First-principles data

| Crystal | Symmetry | Case | Theory | Result | experimental value |
|---|---|---|---|---|---|
| beta-quartz BeF₂ | - | - | PBEsol | lowest zone-center optical phonon frequency (negative if imaginary) -45.90 cm-1; one-third of the trace of the high-frequency dielectric tensor 1.758; long-wavelength index of refraction (isotropic average) 1.326; signed birefringence (nε − nω) 0.002 | BeF2 (amorphous, glass): refractive index 1.27 (at 589 nm) |
| Sr₂ZrTiO₆ | No. 225 | at the lattice parameters of Ba₂ZrTiO₆ | PBEsol | lowest zone-center optical phonon frequency (negative if imaginary) -115.9 cm-1; one-third of the trace of the high-frequency dielectric tensor 5.406; long-wavelength index of refraction (isotropic average) 2.325; signed birefringence (nε − nω) 0.000 | - |
| BiSbTe₃ | No. 160 | - | PBE+D3(BJ) | lowest zone-center optical phonon frequency (negative if imaginary) 46.64 cm-1 | - |
| SiGe | No. 156 | pressurized to 4 GPa | GFN1-xTB (tight binding) | lowest zone-center optical phonon frequency (negative if imaginary) 43.95 cm-1 | - |
| SiGe₇ | No. 215 | (111) plane strained biaxially by -0.8% | GFN1-xTB (tight binding) | lowest zone-center optical phonon frequency (negative if imaginary) 56.77 cm-1 | - |
| Ta₃Zr₂CrN₆ | No. 156 | - | PET-OMat-S (machine-learned potential) | lowest zone-center optical phonon frequency (negative if imaginary) 63.85 cm-1 | - |
| CuPt-ordered GaAlAs₂ | - | pressurized to 0.5 GPa | PBE | lowest zone-center optical phonon frequency (negative if imaginary) 66.64 cm-1 | - |
| BN | - | two-dimensional (2D) nanosheet, both in-plane lattice constants changed by +2% | PET-MAD-S 1.6 (machine-learned potential) | lowest zone-center optical phonon frequency (negative if imaginary) 709.6 cm-1 | - |
| LaAlY₂O₆ | No. 156 | - | SevenNet-l3i5 (machine-learned potential) | lowest zone-center optical phonon frequency (negative if imaginary) -167.2 cm-1 | - |
| CuZnO₂ | No. 156 | - | SevenNet-l3i5 (machine-learned potential) | lowest zone-center optical phonon frequency (negative if imaginary) 64.67 cm-1 | - |
| HgZnTe₂ | No. 160 | (112̄0) plane strained biaxially by +2.4% | MACE-MPA-0 (machine-learned potential) | lowest zone-center optical phonon frequency (negative if imaginary) 32.71 cm-1 | - |
| 3R-WS₂ | No. 160 | - | PBE+D3(BJ) | lowest zone-center optical phonon frequency (negative if imaginary) 295.8 cm-1; one-third of the trace of the high-frequency dielectric tensor 11.78; long-wavelength index of refraction (isotropic average) 3.433 | electronic permittivity 19 (3R, in the basal plane, 298 K, derived from reflectance at 0.83 um); WS2 (layered, uniaxial, P63/mmc): refractive index 2.44 (at 1550 nm, along c, spectroscopic ellipsometry) |
| Au3Cu | Pm-3m | +1% biaxial strain in the (001) plane | PBE | lowest zone-center optical phonon frequency (negative if imaginary) 74.02 cm-1 | - |
| SnGeO₄ | No. 119 | uniaxial strain ∥ [001]: +1.2% | PBE | lowest zone-center optical phonon frequency (negative if imaginary) 134.4 cm-1 | - |
| NaLiFe₄O₆ | No. 164 | - | MACE-MPA-0 (machine-learned potential) | lowest zone-center optical phonon frequency (negative if imaginary) 54.41 cm-1 | - |
| GeSi₃ | No. 10 | (001) plane strained biaxially by +1.6% | r²SCAN | lowest zone-center optical phonon frequency (negative if imaginary) 87.02 cm-1 | - |
| CdYPd | No. 189 | - | PBEsol | lowest zone-center optical phonon frequency (negative if imaginary) 69.03 cm-1 | - |
| Al4PAs3 | Amm2 | - | PET-MAD-S 1.6 (machine-learned potential) | lowest zone-center optical phonon frequency (negative if imaginary) 75.34 cm-1 | - |
| HgZnSTe | No. 156 | pressurized to 6 GPa | Stillinger-Weber (force field) | lowest zone-center optical phonon frequency (negative if imaginary) 65.21 cm-1 | - |
| CoAl3 | Pm-3m | - | SevenNet-l3i5 (machine-learned potential) | lowest zone-center optical phonon frequency (negative if imaginary) 142.7 cm-1 | - |
| WMoS₄ | - | two-dimensional (2D) nanosheet, both in-plane lattice constants changed by +1% | PBE | lowest zone-center optical phonon frequency (negative if imaginary) 138.8 cm-1 | - |
| SrHgPBr | No. 25 | uniaxial strain ∥ [001]: +2% | PBE | lowest zone-center optical phonon frequency (negative if imaginary) 33.18 cm-1 | - |
| LuAlO₃ | No. 161 | (0001) plane strained biaxially by -0.8% | PBEsol | lowest zone-center optical phonon frequency (negative if imaginary) 108.2 cm-1; one-third of the trace of the high-frequency dielectric tensor 4.170; long-wavelength index of refraction (isotropic average) 2.042; signed birefringence (nε − nω) -0.037 | unstrained LuAlO3 (Pnma): refractive index 1.94 (298 K, Ce-activated) |
| GeSSe | No. 12 | - | rev-vdW-DF2 | lowest zone-center optical phonon frequency (negative if imaginary) 78.04 cm-1 | - |
| LuSc2N3 | Immm | +2.4% uniaxial strain along [001] | r²SCAN | lowest zone-center optical phonon frequency (negative if imaginary) 165.4 cm-1 | - |
| ScYN2 | P4/mmm | - | LDA | lowest zone-center optical phonon frequency (negative if imaginary) -122.6 cm-1 | - |
| CoNi₃Si₈ | No. 47 | (001) plane strained biaxially by -2% | PET-MAD-S 1.6 (machine-learned potential) | lowest zone-center optical phonon frequency (negative if imaginary) 148.1 cm-1 | - |
| LaYO₃ | No. 167 | - | PBEsol | lowest zone-center optical phonon frequency (negative if imaginary) -131.9 cm-1; one-third of the trace of the high-frequency dielectric tensor 4.651; long-wavelength index of refraction (isotropic average) 2.157; signed birefringence (nε − nω) -0.141 | - |
| Ni₄GeSi₃ | No. 6 | - | PET-OMat-S (machine-learned potential) | lowest zone-center optical phonon frequency (negative if imaginary) 136.3 cm-1 | - |
| ZnPdAl2 | Fm-3m | - | PET-OMAD-S (machine-learned potential) | lowest zone-center optical phonon frequency (negative if imaginary) 65.29 cm-1 | - |
| Sc₄YInN₆ | No. 12 | - | PET-MAD-S 1.6 (machine-learned potential) | lowest zone-center optical phonon frequency (negative if imaginary) 132.8 cm-1 | - |
| hexagonal ZnTe | No. 186 | uniaxial strain ∥ [0001]: -3% | PET-OMat-S+D3(BJ) (machine-learned potential) | lowest zone-center optical phonon frequency (negative if imaginary) 23.43 cm-1 | - |